* Ba₆Pt₂Au (space group P-31m, No. 162), Vac_Ba× defect, 27-atom cell: r²SCAN+D3(BJ) (remark: doubtful) density of states within about 0.4 eV of the Fermi level 0.612 states/eV per atom
* K2C4N4IBr (space group C2/m): DFT-r2SCAN (remark: doubtful) hole mass (harmonic mean over directions) 1.873 m_e
* BaAuSb (space group P6₃/mmc, No. 194), Vac_Sb× defect, 24-atom cell: LAK theoretical gap between filled and empty levels 0.000 eV
* BaRhPtIn₂ (space group P4/nmm, No. 129), Vac_Pt× defect, 30-atom cell, from the pure elements: MACE-MPA-0 (machine-learned potential) formation energy 1.64 eV
* Nb5WCN5 (space group Cm), neutral N vacancy (site 4 of 5), 36-atom cell: DFT-HSE06 density of states within about 0.4 eV of the Fermi level 0.163 states/eV per atom
* InGaAl₂P₄ (space group I-42m, No. 121), (100) slab, 5.6 Å film: r²SCAN+rVV10 surface energy 1.22 J/m2
* ordered Sn₀.₂₅Si₀.₂₅Ge₀.₅ (space group Pmc2₁, No. 26), Ge_Si× defect (site 2 of 2), 32-atom cell, from the pure elements: DFT-r2SCAN formation energy -0.11 eV
* RhNbO₄ (space group P2/c, No. 13), (001) slab, 5.1 Å film: DFT-PBEsol (remark: doubtful: this method may have relaxed the cell to another structure than the given one) ionization energy 5.85 eV
* Zr₃TiSeTe₇ (space group P3m1, No. 156), Vac_Te× defect (site 4 of 7), 36-atom cell: HSE06+D3(BJ) density of states within about 0.4 eV of the Fermi level 0.371 states/eV per atom
* PbSnSTe (space group Cm), (010) surface, 4.3 Å film: DFT-r2SCAN theoretical smallest direct gap 1.651 eV
* Pd₂Au₅Ag₂, thin (001)-oriented layer, about 8 Å thick (on the ordered crystal's own axes): rev-vdW-DF2 work function 5.13 eV
* Mo₅Ag (space group P2/m, No. 10): MACE-MPA-0 (machine-learned potential) formation energy 0.25 eV/atom
* Sc₄SbTeSe₂ (space group P2/m, No. 10): DFT-PBEsol density of states within about 0.4 eV of the Fermi level 0.515 states/eV per atom, shear modulus (Hill average) 43.75 GPa, Young's modulus (Hill average) 111.0 GPa, Poisson's ratio (Hill average) 0.268, longitudinal speed of sound in a polycrystal 4.983 km/s, transverse speed of sound in a polycrystal 2.805 km/s
* BeSiSb₂ (space group I-42d, No. 122), (110) slab, 8.2 Å film: DFT-r2SCAN ionization energy 4.92 eV
* Mn6CoPt (space group P4/mmm): DFT-PBEsol (remark: doubtful) density of states within about 0.4 eV of the Fermi level 0.871 states/eV per atom, spin polarisation near the Fermi level -6.34 %, largest spin moment on one atom 2.589 μB
* Rh₃S₈ (space group R-3, No. 148): LAK density of states within about 0.4 eV of the Fermi level 0.349 states/eV per atom
* Pb2CdSnTe4 (space group P4mm), (110) surface, 12.6 Å film: PET-OMAD-S (machine-learned potential) surface energy 0.17 J/m2
* BaSrAg₂P₂ (space group P-3m1, No. 164), Ge_P defect, 1 in 8: DFT-HSE06 (remark: doubtful) net spin moment of the cell 0.000 μB, largest spin moment on one atom 0.000 μB
* Hf₄SbAs₂P (space group P-6m2, No. 187), (11-20) slab, 3.8 Å film: r²SCAN+rVV10 work function 4.61 eV
* cubic chromium nitride: DFT-HSE06 (remark: not the ground state) largest spin moment on one atom 2.818 μB; vs measured: ordered moment = 2.4 μB (for Cr, in the orthorhombic phase below the Néel point, by neutron diffraction)
* In₂AlAs₃ (space group C222₁, No. 20), Ge_As defect (next to 2 Al and 2 In), 1 in 12: DFT-PBEsol (remark: doubtful: it relaxed to a cell whose proportions differ from the given one's by over 8%) theoretical widest gap near the Fermi level 0.235 eV, theoretical gap between filled and empty levels 0.000 eV
* Rb₂MgCl₂I₂ (space group I4/mmm, No. 139): DFT-HSE06 mean electron effective mass 0.39 m_e
* KNa₃H₄S₄ (space group P1, No. 1): DFT-r2SCAN onset of strong absorption (10 per μm) 5.587 eV, reflectance at 589 nm 6.421 %, refractive index at 589 nm 1.679, extinction coefficient at 589 nm 0.000, refractive index at 193 nm 2.151, extinction coefficient at 193 nm 0.559
* ordered Ta₀.₅Nb₀.₅C (space group R3m, No. 160), (11-20) slab, 4.6 Å film: N12 work function 3.58 eV